IrCo$_5$ intermetallic (No. 38), (100) in-plane biaxial strain of -2% by DFT-PBE -> magnetic moment 1.36 μ_B/atom
ordered Cs$_{0.25}$K$_{0.75}$Cl (No. 166), -0.8% uniaxial strain parallel to [11$\bar{2}$0] by PBE+D3(BJ) -> hole effective mass m$_h$* harmonically averaged over directions 1.867 m₀
CoAgRu intermetallic (No. 107) by SevenNet-0 (machine-learned potential) (remark: without LO-TO splitting) -> ω$_{max}$(Γ) 251 cm⁻¹
CeNiSn intermetallic (No. 194) by DFT-PBE -> cell volume per atom 23.0 A^3/atom; vs experiment: CeNiSn (Pnma): volume = 21.77 Å³/atom (diffraction)
gallium tin oxide (Ga$_4$SnO$_8$) (No. 12) by DFT-PBEsol -> mean distance d$_{avg}$ of the 6 nearest atoms from the Sn site 2.064 Å
trigonal tellurium (No. 152) by DFT-r2SCAN -> calculated direct gap E$_g$,dir 0.525 eV; vs experiment: band gap = 0.34 eV (crystalline Te)
lithium copper nitride (Li$_7$Cu$_2$N$_3$) (No. 166) by DFT-HSE06 -> calculated direct gap E$_g$,dir 1.762 eV
2H-tungsten ditelluride (No. 194) by rev-vdW-DF2 -> cell volume per atom 25.7 A^3/atom
BaPbZrNbO$_6$ (No. 25) by DFT-PBEsol -> formation energy per atom -2.75 eV per atom
iron nickel oxide (FeNiO$_2$) (No. 12) by DFT-PBEsol (remark: doubtful) -> density of states within about 0.4 eV of the Fermi energy 0.736 states/eV per atom
SnGe2SeTe2 (P3m1), +0.75% biaxial strain in the (0001) plane by PET-OMAD-S (machine-learned potential) -> strain-induced change in total energy 0.566 meV per atom, average in-plane normal stress (+ tensile, − compressive) 0.481 GPa
ordered HgSe$_{0.5}$Te$_{0.5}$ (No. 156) by DFT-PBE -> total energy with respect to the P$\bar{4}$m2 structure 9.80 meV per atom
cubic silver oxide (No. 224), applied [001]–[110] shear of +3.6% by r2SCAN0+D4 (remark: doubtful: the step to a band edge, which was taken from another method's bands, may not hold here) -> calculated direct gap E$_g$,dir 2.090 eV; vs experiment: unstrained Ag2O (Pn-3m): band gap = 1.2 eV
GeSi$_2$N$_4$ (No. 6) by HSE06@PBE -> calculated bandgap energy 5.20 eV
Ga2PAs (R3m), on the lattice of In2PAs by DFT-PBEsol (remark: doubtful) -> elastic tensor component C$_{44}$ 30.48 GPa, Poisson's ratio from the Hill-averaged bulk and shear moduli -0.012, aggregate compressional wave velocity V$_P$ 4.068 km s⁻¹, S-wave velocity of the polycrystalline material 2.893 km s⁻¹, Debye temperature from elastic constants 311.9 K
ZrTa7Si8 (Pmmm) by DFT-r2SCAN -> cell volume per atom 16.0 A^3/atom
Na$_4$H$_3$F (No. 221), +0.5% uniaxial strain parallel to [110] by rev-vdW-DF2 -> electron band mass 0.42 m₀
Sn7Ge2Si7 (P3m1), at 2 GPa by DFT-PBEsol -> cell volume per atom 25.4 A^3/atom
SiGe$_{11}$ (No. 156), +0.75% uniaxial strain parallel to [11$\bar{2}$0] by Tersoff (force field) -> cell volume per atom 22.5 A^3/atom
ZnIn4GeN6 (Cm) by SevenNet-0 (machine-learned potential) (remark: without LO-TO splitting) -> ω$_{max}$(Γ) 603 cm⁻¹
AsGa$_2$AlP$_4$ (No. 115), in the InGa$_2$AlP$_4$ lattice by DFT-HSE06 -> calculated bandgap energy 0.00 eV
CdZnGa4O8 (C2/m), -0.5% biaxial strain in the (001) plane by HSE06@PBE -> calculated bandgap energy 2.36 eV
ReSSe (No. 187) by PBE+D3(BJ) -> incompressibility 40 GPa
lanthanum niobium indium carbide (LaNbInC) (No. 186) by DFT-PBE -> density of states within about 0.2 eV of the Fermi energy 0.744 states/eV per atom